First-principles data

compound & space group & system & functional & remark & result & observed \\
\hline
orthorhombic TiWSi$_4$ & F222 & (110) face, 4.0 Å film & DFT (PBE) & doubtful: it includes the strain energy of another functional's geometry & specific surface energy 1.9 J/m^2 & - \\
tetragonal ordered Ge$_{0.5}$Si$_{2.5}$N$_4$ & I$\bar{4}$ & substitutional Al on the Si site (site 1 of 2), 1 in 10 & DFT-LDA & doubtful: it includes the strain energy of another functional's geometry & substitutional energy 1.2 eV & - \\
orthorhombic ordered Zr$_{0.5}$Ti$_{0.5}$Si & Pmn2$_1$ & - & SevenNet-l3i5 (machine-learned potential) & - & VRH shear modulus G 76.39 GPa; aggregate Young's modulus Y (VRH) 194.5 GPa & - \\
monoclinic ordered Ge$_{0.4}$Si$_{0.6}$ & C2/m & (100) face, 11.4 Å film, hydrogen-capped & DFT (PBE) & - & IP 4.7 eV & - \\
rhombohedral ScAl$_3$O$_6$ & R3 & - & DFT (PBEsol) & - & volumetric mass density 3.992 g/cm3; avg. NN distance r$_{NN}$ 1.887 angstrom; lattice parameter along the a axis 4.918 angstrom; lattice constant c 13.22 angstrom; average bond length from Sc to its 6 closest atoms 2.103 angstrom; average bond length from Al to its 6 closest atoms 1.930 angstrom & - \\
monoclinic CoTa$_2$O$_6$ & C2/m & - & DFT (PBEsol) & - & enthalpy of formation -2.3 eV per atom & - \\
InN & - & (10$\bar{1}$0)-oriented film, about 12 Å thick, with Sc for the outermost In & DFT (PBE) & - & electron affinity 2.9 eV & - \\
trigonal HfSTe & P3m1 & 2D form, 1 layer & PBE+D3(BJ) & - & enthalpy of formation -1.1 eV per atom & - \\
Mn3Sn & - & (0001) film, about 8 Å thick, with Ti for the outermost Mn & vdW-DF-C09 & doubtful & electron work function 4.2 eV & - \\
HgCdS2 & Cm & neutral Hg vacancy (site 2 of 3), 36-atom cell & DFT (r2SCAN) & doubtful: the moment doesn't fit the electron count, so bands are partly filled on this k-mesh & calculated max. energy gap near E$_F$ 0.783 eV; calculated energy gap between occupied and unoccupied states 0.000 eV & - \\
rhombohedral Sc$_3$Al$_2$GaN$_6$ & R3 & neutral Ga-on-Sc antisite, 24-atom cell & DFT (r2SCAN) & - & average outward movement of the atoms coordinating the defect site -0.111 angstrom; maximum host-atom displacement 0.128 angstrom & - \\
orthorhombic Cd$_3$SSe$_2$ & Imm2 & (100) face, 4.3 Å film & DFT (r2SCAN) & - & electron affinity 3.7 eV & - \\
monoclinic ordered HfMo$_{0.5}$W$_{0.5}$O$_5$ & Pm & - & DFT (PBEsol) & - & volumetric mass density 5.457 g/cm3; avg. NN distance r$_{NN}$ 1.838 angstrom; lattice parameter along the a axis 5.983 angstrom; lattice parameter b 3.507 angstrom; lattice constant c 11.56 angstrom; conventional unit cell angle β 90.24 degrees & - \\
W2MoGeSi5 & Fmm2 & neutral Si vacancy (next to 3 Ge, 3 Mo, 2 Si and 2 W), 27-atom cell, from the pure elements & DFT (PBEsol) & doubtful: it includes the strain energy of another functional's geometry & energy of formation 2.5 eV & - \\
PbSn4SeTe4 & I4mm & (110) surface, 6.4 Å film & DFT (r2SCAN) & - & electron affinity 3.5 eV & - \\
RhCo & R-3m & (11-20) surface, 5.2 Å film & DFT (PBEsol) & - & density of electronic states g(E) within roughly 0.2 eV on either side of the Fermi level 1.305 states/eV per atom; spin polarisation of the electronic states near the Fermi level -34.47 %; maximum atom-resolved spin moment 2.075 μB & - \\
tetragonal Sr$_2$HfSnO$_6$ & I4/m & (100) face, 8.5 Å film & r²SCAN+D3(BJ) & - & electron affinity 3.1 eV & - \\
InGa3S4 & P3m1 & - & r²SCAN+D4 & - & calculated max. energy gap near E$_F$ 1.776 eV; calculated energy gap between occupied and unoccupied states 1.776 eV & - \\
cubic ordered Zn$_2$Sn$_{0.5}$Si$_{0.5}$O$_4$ & F$\bar{4}$3m & - & DFT (PBEsol) & - & incompressibility 176 GPa & - \\
beta-Ga$_2$O$_3$ & C2/m & - & DFT (PBE) & doubtful: it includes the strain energy of another functional's geometry & enthalpy of formation -1.8 eV per atom & formation enthalpy -1089 kJ/mol (298 K, Kubaschewski thermochemical tables) \\
monoclinic ordered Ge$_{0.5}$SiSn$_{0.5}$C & Cm & (010) face, 3.4 Å film & DFT (PBEsol) & - & electron affinity 3.8 eV & - \\
cubic ordered KTa$_{0.5}$Nb$_{0.5}$O$_3$ & Fm$\bar{3}$m & substitutional Na on the K site, 1 in 8 & PET-OMat-S (machine-learned potential) & doubtful: the cell's symmetry or starting geometry may have kept it from a lower structure & substitutional energy 0.1 eV & - \\
tetragonal LaBiOSe$_2$ & P4/nmm & - & HSE06@PBE & - & calculated E$_g$ 0.9 eV & - \\
Hf2TiC3 & P-3m1 & - & DFT (PBE) & - & density of electronic states g(E) within roughly 0.4 eV on either side of the Fermi level 0.152 states/eV per atom & - \\